We ran r2SCAN on Co5IrGa6 (space group Cmmm, #65) and found that its net magnetic moment is 0.02 μB per atom.

We ran r2SCAN on ZrVB4 (space group Pbam, #55) and found that its net magnetic moment is 0.00 μB per atom.

When YMn6Sn4Ge2 (space group P6/mmm) is calculated with r2SCAN, the net magnetic moment is 0.00 μB per atom. Measurements on it find a saturation moment per atom of 0.9846 μB (hexagonal, Ge on 2c, single crystal, 1.8 K, DC magnetization).

We ran r2SCAN on Ac2TcO6 (space group P21/c) and found that its net magnetic moment is 0.11 μB per atom.

When MnRu5 (space group P-62m, #189) is calculated with r2SCAN, the net magnetic moment is 0.00 μB per atom.

We ran r2SCAN on Co4NiPt (space group Pmmm) and found that its net magnetic moment is 1.46 μB per atom.

We ran r2SCAN+U on CsBe2UF8 (space group R32, #155) and found that its net magnetic moment is 0.25 μB per atom.

We ran r2SCAN+rVV10 on Rb2CuCrS4 (space group Fddd, #70) and found that its net magnetic moment is 0.12 μB per atom.

We ran r2SCAN on NiRhZnIn (space group F-43m, #216) and found that its net magnetic moment is 0.06 μB per atom.

We ran r2SCAN on AgPu4O12 (space group C2/m) and found that its net magnetic moment is 0.41 μB per atom.

We ran r2SCAN on Gd3S4 (space group I-43d) and found that its net magnetic moment is 0.00 μB per atom.

We ran r2SCAN on BaLa2RuO7 (space group P21/c, #14) and found that its net magnetic moment is 0.00 μB per atom.

We ran r2SCAN on ScFeC2 (space group P4/nmm, #129) and found that its net magnetic moment is 0.00 μB per atom.

When K5MnCl8 (space group Cmmm, #65) is calculated with r2SCAN+U+rVV10, the net magnetic moment is 0.29 μB per atom.

When Mn5Rh6In (space group Immm, #71) is calculated with r2SCAN, the net magnetic moment is 0.00 μB per atom.

We ran r2SCAN+U on Ba2Co2PaO6 (space group R-3m) and found that its net magnetic moment is 0.00 μB per atom.

When V4FeGaC2 (space group P-6m2, #187) is calculated with r2SCAN, the net magnetic moment is 0.17 μB per atom.

When Mg2MnGaN4 (space group Pmn21, #31) is calculated with r2SCAN, the net magnetic moment is 0.25 μB per atom.

When K3Ce3US8 (space group R-3m, #166) is calculated with r2SCAN+rVV10, the net magnetic moment is 0.33 μB per atom.

We ran r2SCAN+U+rVV10 on MoIBr3 (space group C2/m) and found that its net magnetic moment is 0.40 μB per atom.

We ran r2SCAN on CuF3 (space group P6322, #182) and found that its net magnetic moment is 0.00 μB per atom.

When ZnNi4O8 (space group R-3m, #166) is calculated with r2SCAN+U, the net magnetic moment is 0.00 μB per atom.

When La6Ga2Bi (space group Immm) is calculated with r2SCAN, the net magnetic moment is 0.34 μB per atom.

We ran r2SCAN+U on RbU2O5F (space group P4/mmm) and found that its net magnetic moment is 0.00 μB per atom.